First-principles data

Crystal, Symmetry, Case, measured, Theory, Remark, Result
CuAl2O4, #227, using the CuGa2O4 cell parameters, -, HSE06, -, magnetization M 0.14 μB per atom
CdAl4, #166, +1% uniaxial strain parallel to [11-20], -, GGA-PBE, doubtful, mean density of states in a window of roughly ±0.2 eV centred on EF 0.422 states/eV per atom
CoPtGeSi, #4, -, -, LDA, doubtful: it includes the strain energy of another functional's geometry, E_form -0.36 eV/atom
TaNbCN, #8, -2.4% uniaxial strain parallel to [010], -, MACE-MPA-0 (machine-learned potential), -, E_strained − E_unstrained 9.219 meV atom⁻¹; stress along the uniaxial loading direction (positive for tension) -11.13 GPa
W2SSe2Te, #156, "P3m1 ordering, 17% unlike pairs", -, SevenNet-l3i5+D3(BJ) (machine-learned potential), -, E_form -0.51 eV/atom
Fe14CoNi, #65, -, -, GGA-PBE, -, longest Co bond length in the first coordination shell 2.465 Å
ZrSiO4, #216, -, "ZrSiO4 (zircon, tetragonal, I41/amd): highest zone-centre phonon = 1008 cm⁻¹ (Raman spectroscopy)", SevenNet-0 (machine-learned potential), without LO-TO splitting, maximum zone-center phonon frequency (no LO-TO splitting) 1044 1/cm
WVS2Se2, #156, +3% biaxial strain parallel to (0001), -, PBE+D3(BJ), -, magnetization M 0.13 μB per atom
Ge5Sn, I-4m2, -, -, PBEsol+SOC, doubtful, mean density of states in a window of roughly ±0.2 eV centred on EF 0.046 states/eV per atom
InBN2, #166, -, -, GGA-PBEsol, -, softest optical mode frequency at q = 0 (negative if unstable) -488.0 1/cm
ZnSnO3, C2/m, +2.25% shear strain between [100] and [010], -, GGA-PBE, -, CBM effective mass 0.16 mₑ
WMo3O12, #6, -2.4% biaxial strain parallel to (001), -, r²SCAN+rVV10, -, V/N 12.2 Å3/atom